Calculated properties

1. Mg2Cd3S4Te (space group R3m): hybrid DFT (HSE06) calculated largest energy gap near the Fermi level 1.260 eV, calculated energy gap between occupied and unoccupied states 1.260 eV
2. ScIn6AlN8 (space group C2/m), neutral In vacancy (site 1 of 3), 32-atom cell: hybrid DFT (HSE06) calculated largest energy gap near the Fermi level 0.520 eV, calculated energy gap between occupied and unoccupied states 0.000 eV, total spin moment m<sub>s</sub> of the cell 3 Bohr magnetons, largest local spin magnetic moment μ<sub>spin</sub> 0.503 Bohr magnetons
3. monoclinic lutetium disilicate (space group C2/m): DSH calculated largest energy gap near the Fermi level 8.488 eV, calculated energy gap between occupied and unoccupied states 8.488 eV; vs experiment: optical gap = 7.15 eV (10 K, exciton peak in synchrotron VUV luminescence excitation)
4. In4S2Se3Te, neutral Se vacancy (site 2 of 3) in a sheet, 20-atom cell: HISS+SOC calculated largest energy gap near the Fermi level 1.306 eV, calculated energy gap between occupied and unoccupied states 1.306 eV
5. monoclinic HgCd<sub>5</sub>Se<sub>4</sub>Te<sub>2</sub> (space group Cm): hybrid DFT (HSE06) calculated largest energy gap near the Fermi level 0.945 eV, calculated energy gap between occupied and unoccupied states 0.945 eV
6. triclinic CrW<sub>2</sub>TeO<sub>12</sub> (space group P1), neutral O self-interstitial, 32-atom cell: hybrid DFT (HSE06) calculated largest energy gap near the Fermi level 1.589 eV, calculated energy gap between occupied and unoccupied states 1.589 eV, total spin moment m<sub>s</sub> of the cell 2 Bohr magnetons, largest local spin magnetic moment μ<sub>spin</sub> 0.838 Bohr magnetons
7. orthorhombic Ge<sub>3</sub>Si<sub>2</sub>C<sub>3</sub> (space group Fmm2): DFT (r2SCAN) calculated largest energy gap near the Fermi level 0.504 eV, calculated energy gap between occupied and unoccupied states 0.504 eV
8. MgCd4S3Se2 (space group P1), neutral Cd vacancy (site 3 of 4), 30-atom cell: r²SCAN0 (remark: doubtful: the run may have ended in a false, metastable or unconverged electronic or spin state) calculated largest energy gap near the Fermi level 1.559 eV, calculated energy gap between occupied and unoccupied states 0.000 eV, largest local spin magnetic moment μ<sub>spin</sub> 0.471 Bohr magnetons
9. monoclinic Al<sub>5</sub>InSb<sub>6</sub> (space group Pm), neutral In vacancy, 48-atom cell: hybrid DFT (HSE06) calculated largest energy gap near the Fermi level 1.021 eV, total spin moment m<sub>s</sub> of the cell 1 Bohr magnetons, largest local spin magnetic moment μ<sub>spin</sub> 0.218 Bohr magnetons
10. orthorhombic Sn<sub>2</sub>CN<sub>2</sub>O (space group Pccn), Ge substitutional on N, 1 in 16: DFT (r2SCAN) calculated largest energy gap near the Fermi level 0.531 eV, calculated energy gap between occupied and unoccupied states 0.351 eV
11. TlCoB2O6 (space group R-3), Rh substituting for Co, 1 in 4: hybrid DFT (HSE06) calculated largest energy gap near the Fermi level 3.025 eV, calculated energy gap between occupied and unoccupied states 3.025 eV
12. trigonal LaSrNaBr<sub>6</sub> (space group P3): r²SCAN+SOC calculated largest energy gap near the Fermi level 3.401 eV, calculated energy gap between occupied and unoccupied states 3.401 eV
13. zinc-blende cadmium(II) selenide (space group F-43m), Mg substitutional on Cd, 1 in 16: r²SCAN0 calculated largest energy gap near the Fermi level 2.547 eV, calculated energy gap between occupied and unoccupied states 2.547 eV; vs experiment: undoped CdSe (sphalerite, F-43m): band gap = 1.7 eV (300 K, direct)
14. rhombohedral AgScRb<sub>2</sub>F<sub>6</sub> (space group R-3), Ti substitutional on Sc, 1 in 4: hybrid DFT (HSE06) calculated largest energy gap near the Fermi level 2.765 eV, calculated energy gap between occupied and unoccupied states 2.539 eV, total spin moment m<sub>s</sub> of the cell 1 Bohr magnetons, largest local spin magnetic moment μ<sub>spin</sub> 0.786 Bohr magnetons
15. Ca4IrO6 (space group R-3c), Sr substituting for Ca (8-fold site), 1 in 16: hybrid DFT (HSE06) calculated largest energy gap near the Fermi level 2.563 eV, calculated energy gap between occupied and unoccupied states 1.071 eV, total spin moment m<sub>s</sub> of the cell 4 Bohr magnetons, largest local spin magnetic moment μ<sub>spin</sub> 0.580 Bohr magnetons
16. triclinic V<sub>2</sub>OF<sub>4</sub> (space group P-1), Ti substitutional on vanadium, 1 in 8: DFT (r2SCAN) (remark: doubtful) calculated largest energy gap near the Fermi level 0.468 eV